Calculated properties

- GaCuPdPt (P4mm): vdW-DF2 formation energy from the elements -0.3 eV per atom
- Cd2Ge3 (C2/m): PET-OMat-S (machine-learned potential) V/N 22 Å³/atom
- NbMn8Co3 (P3m1): HSE12s (remark: doubtful: the cell isn't fully relaxed) net magnetization 3.2 Bohr magnetons per atom
- stannite-type ZnCu2SiTe4: HSE06 hybrid DFT calculated minimum direct energy gap 1.111 eV; vs experimental value: band gap = 1.47 eV (stannite, 300 K, direct)
- Se (R-3m): rev-vdW-DF2 V/N 26 Å³/atom; vs experimental value: Se (P21/c): volume = 28.47 Å³/atom (173 K, diffraction)
- Zr3Si (Pmmn): vdW-DF2 V/N 21 Å³/atom
- BiAg5O5 (C2/m): MACE-MPA-0 (machine-learned potential) compression modulus 53 GPa
- CaPb2B6O12 (R-3), biaxially strained by -1.5% in the (0001) plane: r²SCAN+rVV10 calculated electronic band gap 4.6 eV
- YIrGe2 (Cmcm), at 6 GPa: HSE06 hybrid DFT V/N 18 Å³/atom
- Al2CoIr (P4/mmm), lattice parameters set to IrCoGa2 values: DFT (PBEsol) calculated electronic band gap 0.0 eV
- CaO2 (I41/amd): r2SCAN meta-GGA density ρ 2.377 g cm⁻³, average nearest-neighbor distance 2.025 Å, cell parameter a 3.691 Å, unit cell dimension c 14.78 Å, minimum pair distance r_min around Ca sites 2.168 Å; vs experimental value: CaO2 (I4/mmm): density = 3.23 g/cm³
- La2Au6Al (P-3m1), +1.6% uniaxial strain along [0001]: HSE06 hybrid DFT calculated electronic band gap 0.0 eV
- Bi2Se2Te (R3m), +2% biaxial strain in the (0001) plane: GW (G0W0@PBE) calculated minimum direct energy gap 0.525 eV; vs experimental value: unstrained Bi2Se2Te (alloy, R-3m): band gap = 0.25 eV (ARPES at 10-80 K)
- ZnPd4La (P-6m2): r2SCAN meta-GGA formation energy from the elements -0.7 eV per atom
- MgTi4SiC2 (P-6m2): DFT (PBEsol) formation energy from the elements -0.7 eV per atom
- Ti3VHfS10 (P3m1): rev-vdW-DF2 V/N 19 Å³/atom
- NaSbTe2 (Fdd2): LAK (remark: doubtful: it includes the strain energy of another functional's geometry) relative energy E_rel (reference: C2/c ordering) 3.531 meV per atom
- Pt5Cr (P4/mmm), +1% (001) biaxial strain, out-of-plane dimension fixed: vdW-DF2 near-Fermi-level density of states (DOS, window half-width ≈ 0.2 eV) 1.614 states/eV per atom, spin polarization near E_F 20.76 %
- CdZnPbHgS4 (Cm): HSE06 hybrid DFT (remark: doubtful) harmonic average of the effective mass of holes over crystal directions 1.353 mₑ
- Fe3Se (Cmcm): PBEsol+DMFT largest paramagnetic-state d-shell local moment at long times 2.548 μB, maximum short-time (τ = 0) d-shell moment 2.764 μB
- Al4GaN2P3 (R3m): mBEEF (remark: doubtful: so small a gap may close between the k-points) calculated electronic band gap 0.1 eV
- ordered Ta0.25Nb0.75Ni2 (P3m1), biaxially strained by -0.5% in the (10-10) plane: r2SCAN meta-GGA unit cell dimension c 7.705 Å, density ρ 10.21 g cm⁻³, average nearest-neighbor distance 2.475 Å, smallest first-neighbour distance of tantalum 2.726 Å, first-shell Ta bond distance (max.) 2.989 Å, out-of-plane strain normal to (10-10) 0.443 %
- AgBaBr6 (R-3m): r2SCAN meta-GGA density ρ 4.755 g cm⁻³, average nearest-neighbor distance 2.718 Å, cell parameter a 10.39 Å, unit cell dimension c 8.123 Å, avg. 1NN shell distance (Br site) 2.632 Å
- MgTaAu6 (P4/mmm), -1.2% biaxial strain in the (100) plane: r2SCAN meta-GGA calculated electronic band gap 0.0 eV
- LaSO (Cmce): AM05 calculated electronic band gap 1.4 eV; vs experimental value: band gap = 2.56 eV (powder, diffuse reflectance)
- Al4Mo (I4/m): r2SCAN meta-GGA near-Fermi-level density of states (DOS, window half-width ≈ 0.2 eV) 0.474 states/eV per atom
- Ga4In3SbAs6 (Cm), biaxially strained by +2% in the (001) plane: PET-OMat-S (machine-learned potential) energy relative to the unstrained structure 7.096 meV per atom, average in-plane stress (tensile positive) 2.049 GPa
- Pt3S3TeSe2 (Cm): WC near-Fermi-level density of states (DOS, window half-width ≈ 0.2 eV) 0.178 states/eV per atom
- Sr2GeO4 (Fddd), +1.6% uniaxial strain along [100]: r2SCAN meta-GGA m_e* 0.40 mₑ
- InCo2MnN (P4/mmm), uniaxial strain ∥ [001]: +1.6%: DFT (PBEsol) energy relative to the unstrained structure 1.168 meV per atom, uniaxial stress (tension positive) 2.936 GPa
- Ta2Ti2N3 (I4/mmm): PBEsol+DMFT largest paramagnetic-state d-shell local moment at long times 0.093 μB, maximum short-time (τ = 0) d-shell moment 1.467 μB, effective mass enhancement 1.102
- HI3 (P2_1/m), pressurized to 6 GPa: HSE06+D3 cell parameter a 5.357 Å, lattice parameter b 3.904 Å, unit cell dimension c 10.63 Å, density ρ 5.816 g cm⁻³, average nearest-neighbor distance 2.141 Å, smallest first-neighbour distance of iodine 1.631 Å